At the r2SCANh level, intermetallic HfAu2 [I4/mmm] shows an enthalpy of formation of -0.6 eV/atom.
At the r2SCAN+rVV10 level, barium hexaferrite [P6_3/mmc] shows a net magnetization of 0.6 μ_B/atom. Experiment gives it a saturation moment per atom of 0.613 μB.
At the B3LYP level, scheelite lithium lutetium fluoride shows a calculated Eg (direct) of 10.14 eV. When it is measured, the band gap is 10.4 eV (scheelite, single crystal).
At the B3LYP level, NaCl-type thulium monotelluride (4f states included as valence states) shows a spin magnetic moment of Tm of 1.01 Bohr magnetons.
According to HSE06 hybrid DFT, Pb4V2O4(Se2O5)(SeO3)4 [Fdd2] (at the r2SCAN geometry) has a calculated band gap of 3.6 eV.
According to DFT-LDA, intermetallic CaBi2 [Cmcm] has a lattice parameter a of 4.649 Å, a b-axis lattice constant of 16.638 Å and a lattice parameter c of 4.465 Å. Measurements on it find a = 4.697, b = 17.069, c = 4.613 Å (diffraction, on the paper's own axes).
According to optB86b-vdW, stannite-type CZTSe (remark: without LO-TO splitting) has a highest-frequency Γ mode without LO–TO splitting of 218 cm⁻¹. When Cu2ZnSnSe4 (I-4) is measured, the highest zone-centre phonon is 236 cm⁻¹ (powder, Raman).
According to vdW-DF3-opt2, GdC2 [I4/mmm] has a spin magnetic moment of Gd of 6.81 Bohr magnetons.